Calculated properties

Task: estimate the PBEsol result for Ga2AlAs3 [I-4m2] (at 1.5 GPa) (remark: without LO-TO splitting).
Answer: highest phonon wavenumber at q = 0 (without LO–TO splitting) 381 cm^-1

Q: What does PBEsol give for AlHfIrMg [No. 216] (remark: without LO-TO splitting)?
A: The highest phonon wavenumber at q = 0 (without LO–TO splitting) is 340 cm^-1.

Task: estimate the PBEsol result for CaAuZn3 [I4mm] (remark: without LO-TO splitting).
Answer: highest phonon wavenumber at q = 0 (without LO–TO splitting) 203 cm^-1

Q: What does BLYP give for Ir2Nb [No. 139] (remark: without LO-TO splitting)?
A: The highest phonon wavenumber at q = 0 (without LO–TO splitting) is 156 cm^-1.

Q: What does r2SCAN+D3(BJ)-ATM give for BBiO4Sr [No. 12] (remark: without LO-TO splitting)?
A: The highest phonon wavenumber at q = 0 (without LO–TO splitting) is 1325 cm^-1.

Q: What does HSE12 give for ScZrGa [I4mm] (remark: without LO-TO splitting)?
A: The highest phonon wavenumber at q = 0 (without LO–TO splitting) is 246 cm^-1.

Task: estimate the r2SCAN result for Ca2Zn2S3Se [Pm] (remark: without LO-TO splitting).
Answer: highest phonon wavenumber at q = 0 (without LO–TO splitting) 316 cm^-1

Q: What does vdW-DF-C09 give for CsNaHgSe2 [I-4m2] (on the lattice of CsNaHgTe2) (remark: without LO-TO splitting)?
A: The highest phonon wavenumber at q = 0 (without LO–TO splitting) is 208 cm^-1.

Task: estimate the PBEsol result for Ti6Ga2C [P4/mmm] (-2% uniaxial strain along [001]) (remark: without LO-TO splitting).
Answer: highest phonon wavenumber at q = 0 (without LO–TO splitting) 708 cm^-1

Task: estimate the PBEsol result for Ag2SrZn [No. 166] (remark: without LO-TO splitting).
Answer: highest phonon wavenumber at q = 0 (without LO–TO splitting) 173 cm^-1

Task: estimate the PBEsol result for GaNiPtSc [No. 187] (remark: without LO-TO splitting).
Answer: highest phonon wavenumber at q = 0 (without LO–TO splitting) 262 cm^-1

Task: estimate the HSE06 result for F2NaS2 [No. 12] (remark: without LO-TO splitting).
Answer: highest phonon wavenumber at q = 0 (without LO–TO splitting) 793 cm^-1

Task: estimate the HISS result for AlCu2Ti [No. 225] (-1.5% uniaxial strain parallel to [110]) (remark: without LO-TO splitting).
Answer: highest phonon wavenumber at q = 0 (without LO–TO splitting) 313 cm^-1

Task: estimate the PET-MAD-S 1.6 (machine-learned potential) result for kotulskite (palladium monotelluride) (biaxially strained by +2.4% in the (10-10) plane, cell otherwise fixed) (remark: without LO-TO splitting).
Answer: highest phonon wavenumber at q = 0 (without LO–TO splitting) 137 cm^-1

Task: estimate the GFN1-xTB (tight binding) result for dititanium nitride [No. 164] (applied [11-20]–[1-100] shear of +3.6%) (remark: without LO-TO splitting).
Answer: highest phonon wavenumber at q = 0 (without LO–TO splitting) 365 cm^-1

Task: estimate the rVV10 result for Hf3TiSe5Te3 [P3m1] (at 4 GPa) (remark: without LO-TO splitting).
Answer: highest phonon wavenumber at q = 0 (without LO–TO splitting) 274 cm^-1

Task: estimate the PBEsol result for CsAcS2 [P63/mmc] (remark: without LO-TO splitting).
Answer: highest phonon wavenumber at q = 0 (without LO–TO splitting) 244 cm^-1

Q: What does PET-OMat-S (machine-learned potential) give for BiBrMgSe2 [No. 12] (remark: without LO-TO splitting)?
A: The highest phonon wavenumber at q = 0 (without LO–TO splitting) is 264 cm^-1.

Q: What does SOGGA give for AsNbPTa [No. 7] (remark: without LO-TO splitting)?
A: The highest phonon wavenumber at q = 0 (without LO–TO splitting) is 388 cm^-1.

Q: What does CHGNet 0.3.0 (machine-learned potential) give for AlGa3La4 [No. 8] (biaxially strained by +2% in the (001) plane, cell otherwise fixed) (remark: doubtful: it relaxed to a cell whose proportions differ from the given one's by over 8%; without LO-TO splitting)?
A: The highest phonon wavenumber at q = 0 (without LO–TO splitting) is 157 cm^-1.

Q: What does PBEsol give for InAl3As3P [Pm] (remark: without LO-TO splitting)?
A: The highest phonon wavenumber at q = 0 (without LO–TO splitting) is 402 cm^-1.

Q: What does GFN1-xTB (tight binding) give for In2Ga2SbN5 [R3m] (remark: without LO-TO splitting)?
A: The highest phonon wavenumber at q = 0 (without LO–TO splitting) is 529 cm^-1.

Task: estimate the PBEsol result for FO4RuSr [No. 12] (remark: without LO-TO splitting).
Answer: highest phonon wavenumber at q = 0 (without LO–TO splitting) 921 cm^-1

Q: What does HSE06 give for hexagonal cadmium telluride (applied [11-20]–[1-100] shear of +1.5%) (remark: without LO-TO splitting)?
A: The highest phonon wavenumber at q = 0 (without LO–TO splitting) is 142 cm^-1.
Experimentally, unstrained CdTe (F-43m) has a highest zone-centre phonon of 141 cm⁻¹ (Raman scattering).

Q: What does SevenNet-l3i5 (machine-learned potential) give for CMoN2Ta2 [No. 40] (remark: without LO-TO splitting)?
A: The highest phonon wavenumber at q = 0 (without LO–TO splitting) is 719 cm^-1.

Task: estimate the PBEsol result for In4GaNAs4 [I-4] (remark: without LO-TO splitting).
Answer: highest phonon wavenumber at q = 0 (without LO–TO splitting) 476 cm^-1

Task: estimate the HSEsol result for Ba4PBiO [I4mm] (remark: without LO-TO splitting).
Answer: highest phonon wavenumber at q = 0 (without LO–TO splitting) 292 cm^-1

Q: What does PET-OMAD-S+D3(BJ) (machine-learned potential) give for BiMgNa [No. 216] (remark: without LO-TO splitting)?
A: The highest phonon wavenumber at q = 0 (without LO–TO splitting) is 200 cm^-1.

Task: estimate the PBEsol result for CuPtW2 [No. 47] (remark: without LO-TO splitting).
Answer: highest phonon wavenumber at q = 0 (without LO–TO splitting) 223 cm^-1

Task: estimate the PBEsol result for MgPt2Sn [I4/mmm] (remark: without LO-TO splitting).
Answer: highest phonon wavenumber at q = 0 (without LO–TO splitting) 258 cm^-1

Q: What does PBEsol give for InGa3NAs3 [Pm] (remark: without LO-TO splitting)?
A: The highest phonon wavenumber at q = 0 (without LO–TO splitting) is 536 cm^-1.

Q: What does PET-MAD-S 1.6+D3(BJ) (machine-learned potential) give for Br6SrTh [No. 12] (remark: without LO-TO splitting)?
A: The highest phonon wavenumber at q = 0 (without LO–TO splitting) is 189 cm^-1.